{"compound": "rhombohedral ScB2N3", "space_group": "R32", "method": "rVV10", "volume [Å³/atom]": 11.1}
{"compound": "tetragonal BaMnPb2", "space_group": "I4/mmm", "method": "GGA-PBE", "magnetic moment [μB/atom]": 0.00}
{"compound": "orthorhombic KCr3F10", "space_group": "Fdd2", "method": "PBE+U", "magnetic moment [μB/atom]": 0.21}
{"compound": "Ta2V3Si3", "space_group": "Ibam", "method": "GGA-PBE", "largest spin moment on one atom [μB]": 0.000}
{"compound": "monoclinic ZrPtS4", "space_group": "P2/m", "system": "-2% biaxial strain in the (100) plane", "method": "PBE+rVV10L", "hole mass (harmonic mean over directions) [m_e]": 0.529}
{"compound": "monoclinic Y2ScGaAlN5", "space_group": "Cm", "system": "-0.75% uniaxial strain along [100]", "method": "GGA-PBEsol", "lattice constant a [Å]": 10.33, "lattice constant b [Å]": 3.192, "lattice constant c [Å]": 7.947, "density [g/cm³]": 5.540, "mean distance to the nearest neighbour [Å]": 2.106, "shortest distance from Ga to its first shell of neighbours [Å]": 1.971}
{"compound": "rock-salt SnTe", "space_group": "Fm-3m", "system": "+1.5% biaxial strain in the (001) plane", "method": "r²SCAN", "volume [Å³/atom]": 33.3, "lab value": "unstrained SnTe (Fm-3m): volume 31.55 Å³/atom (diffraction)"}
{"compound": "orthorhombic InNbO4", "space_group": "Cmmm", "method": "GGA-PBEsol", "density [g/cm³]": 6.099, "mean distance to the nearest neighbour [Å]": 2.001, "lattice constant a [Å]": 6.763, "lattice constant b [Å]": 6.979, "lattice constant c [Å]": 3.135, "mean distance from the In site to its 6 nearest neighbours [Å]": 2.155}